Calculated properties

With r2SCAN, we obtain for the neutral oxygen vacancy (site 4 of 5) in KLi4NbO5 [P-1] (44 atoms/cell) a mean radial displacement of the defect's first coordination shell (positive outward) of 0.005 Å and a maximum host-atom displacement Δr_max of 0.303 Å. Calculations on CdHgMg2STe3 [Pmm2] with MACE-MPA-0 (machine-learned potential) yield a G_Hill of 13.94 GPa, a VRH-averaged elastic modulus E of 37.09 GPa, a frequency of the highest optical mode at Γ in the computed cell of 306.6 cm^-1, a mixing enthalpy with respect to Pmm2 CdHg3STe3 and Pmm2 CdMg3STe3 of 17.29 meV atom⁻¹, a Voigt-Reuss-Hill Poisson ratio ν_VRH of 0.331 and a polycrystalline longitudinal sound velocity of 3.366 km s⁻¹. Calculations on a (111)-oriented slab of Ge2Ru (thickness ≈ 14 Å, Ir substituted for the outermost Ge) with PBEsol yield a calculated VBM–CBM gap of 0.00 eV. With PBE, we obtain for Al2Ga [I4/mmm] a ΔEf of 0.02 eV/atom. Calculations on the neutral sulfur vacancy (site 2 of 2) in AlGa2InS6 [R3] (30 atoms/cell) with LDA yield a mean radial displacement of the defect's first coordination shell (positive outward) of -0.059 Å and a maximum host-atom displacement Δr_max of 1.002 Å. Calculations on Cd2GeS8SiZn2 [C2/m] with HSE03 yield a calculated VBM–CBM gap of 0.72 eV. Calculations on a neutral Mn-on-Co antisite in Nb2MnCoSb2 [R3m] (24-atom cell, from the pure elements) with PET-OMat-S (machine-learned potential) yield a formation enthalpy of 0.43 eV. Calculations on ε-tantalum(III) nitride (10-10) [P-62m] (t_film = 11.9 Å) with r2SCAN+SOC yield a surface energy of 2.96 J m⁻². Calculations on neutral interstitial oxygen in calcite-type chromium orthoborate (40 atoms/cell) with PBEsol yield a maximum host-atom displacement Δr_max of 0.742 Å. Calculations on a sheet of stibnite Sb2S3 [Pnma] (1 layer) with HSE06@PBE yield an ionisation energy of 5.82 eV. With PBEsol, we obtain for an atomically thin sheet of Cd2O6PSb (remark: doubtful) a conduction band minimum below the vacuum level of 5.90 eV. Calculations on Al4CN3Ti8 [P-3m1] with r2SCAN+rVV10 yield a density of electronic states g(E) within roughly 0.4 eV on either side of the Fermi level of 0.423 states/eV per atom. With r2SCAN+rVV10, we obtain for MgNi (110) [Pm-3m] (t_film = 10.6 Å) a work function Φ of 4.16 eV. With PBEsol, we obtain for the (110) surface of LiZnN [F-43m] (10.3 Å film) a mean nearest-neighbour distance of 2.046 Å, a film thickness (nucleus to nucleus) of 9.348 Å and a shortest interatomic distance d_min of 1.981 Å. Calculations on AgAl2Ti (110) [P4/mmm] (t_film = 8.1 Å) with r2SCAN+D3(BJ)-ATM yield a work function Φ of 4.35 eV. With BLYP+D3(BJ), we obtain for stannic sulfide (001) [Fd-3m] (t_film = 5.3 Å) an ionisation energy of 5.53 eV. When SnS2 (2H polytype, hexagonal layered, P-3m1) is measured, the ionisation energy is 6.44 eV (single crystal, (001) face, 300 K, XPS valence band and secondary electron cut-off). Calculations on SSeSn [Imma] with PBE yield a calculated VBM–CBM gap of 0.36 eV. When SSeSn (alloy, P-3m1) is measured, the band gap is 1.59 eV (nanostructure, diffuse reflectance). Calculations on bismuth on the molybdenum site in a sheet of moly disulfide (sublattice concentration 1/12) with PBE yield a unit-cell edge length a of 3.261 Å, a z_max − z_min of the atomic positions of 3.166 Å, a mean dopant-site bond length (CN = 6) of 2.702 Å and a ΔA_atom/A_atom of 5.038 %. Calculations on the (100) surface of CrGeTe2 [Pnnm] (6.8 Å film) with PET-OMat-S (machine-learned potential) yield a surface energy of 0.25 J m⁻². Calculations on AlGaS3 (100) [C2/m] (t_film = 22.7 Å) with RPBE yield a conduction band minimum below the vacuum level of 4.43 eV. Calculations on HgSr (110) [Pm-3m] (t_film = 11.4 Å) with PBEsol yield a density of electronic states g(E) within roughly 0.2 eV on either side of the Fermi level of 0.847 states/eV per atom. Calculations on lithium orthoantimonate (100) [I4/mmm] (t_film = 8.3 Å) with PBEsol yield a conduction band minimum below the vacuum level of 3.93 eV. With LDA, we obtain for AsInPt2 (100) [Pmn21] (t_film = 7.4 Å) a mean nearest-neighbour distance of 2.501 Å, a film thickness (nucleus to nucleus) of 5.970 Å and a shortest interatomic distance d_min of 2.425 Å. With PBEsol+D3(BJ), we obtain for fcc copper (110) (t_film = 6.3 Å) (remark: doubtful: it includes the strain energy of another functional's geometry) a surface energy of 2.82 J m⁻². Experimentally, Cu (Fm-3m) has a mean surface energy of 1.65 J/m² (solid-vapor). With vdW-DF-cx, we obtain for platinum digermanide (110) [Pnnm] (t_film = 12.7 Å) a work function Φ of 4.43 eV. Calculations on a (001)-oriented slab of AuSn4 (thickness ≈ 10 Å, Pd substituted for the outermost Sn) with optB88-vdW (remark: doubtful) yield a density of electronic states g(E) within roughly 0.2 eV on either side of the Fermi level of 0.541 states/eV per atom. Calculations on gallium on the germanium site (next to 1 Ge and 3 Si) in Ge2Si5 [R-3m] (8.33% Ga doping) with PBEsol yield a unit-cell edge length a of 3.888 Å, a c of 66.49 Å, a mean dopant-site bond length (CN = 4) of 2.389 Å and a change in average atomic volume of -0.009 %. With r2SCAN, we obtain for gold on the copper site in L12 Cu3Pt (sublattice concentration 1/24) (remark: doubtful: it includes the strain energy of another functional's geometry) a substitutional energy of 0.30 eV. Calculations on Cd5STe4 (11-20) [R3m] (t_film = 4.5 Å) with PET-OMat-S (machine-learned potential) yield a surface energy of 0.15 J m⁻². Calculations on B substituting for C in TaMoCN [P-6m2] (25% B) with revTPSS yield a density of electronic states g(E) within roughly 0.4 eV on either side of the Fermi level of 0.528 states/eV per atom. Calculations on the (110) surface of MnAuZn2 [P4/mmm] (7.8 Å film) with PBEsol yield a mean nearest-neighbour distance of 2.628 Å, a film thickness (nucleus to nucleus) of 6.144 Å and a shortest interatomic distance d_min of 2.549 Å. With r2SCAN, we obtain for NaTl-type LiZn (111) (t_film = 10.5 Å) (remark: doubtful: it includes the strain energy of another functional's geometry) a surface energy of 0.68 J m⁻².